scandium sesquiselenide (Sc₂Se₃), nanosheet, two layers, parallel, Se over Sc by HSE06+D3 => calculated smallest direct gap 2.914 eV, adhesion energy between the two layers 0.208 J/m2
YbPtPb2 [P4/mmm] by r2SCAN => optical reflectance for 589 nm light 73.90 %, real refractive index (589 nm) 1.661, extinction coefficient k at 589 nm 4.287, real refractive index (193 nm) 1.147, extinction coefficient k at 193 nm 1.537
rhombohedral Cu₃Pt [R-3m] by PBEsol => ΔE_f -0.06 eV per atom; vs lab value: Cu3Pt (Pm-3m): formation enthalpy = -43.2 kJ/mol
Ca2MoSeO8 [P2/c], 2 + 2 superlattice by HSE06 => calculated E_g 5.19 eV
orthorhombic sodium metagermanate (Na₂GeO₃) [Cmc2₁] by PBEsol => cell volume per atom 13.8 Å3/atom; vs lab value: volume = 13.83 Å³/atom (diffraction)
FeCoSi [Pnma] by r2SCAN (remark: doubtful: it relaxed to a cell whose proportions differ from the given one's by over 8%) => density of states N(E) averaged over approximately E_F ± 0.4 eV 0.417 states/eV per atom, spin polarization around the Fermi energy -47.18 %, maximum spin magnetic moment on a single atom 2.683 μ_B
monoclinic Cd₂Zn₂Mg₂S₄TeSe [Cm], 1 + 1 superlattice by r2SCAN => direction-averaged hole mass m_h (harmonic mean) 0.353 m0
orthorhombic ordered GaAs₀.₅P₀.₅ [Pca2₁], 2 + 2 superlattice by MACE-MPA-0 (machine-learned potential) => cell volume per atom 22.3 Å3/atom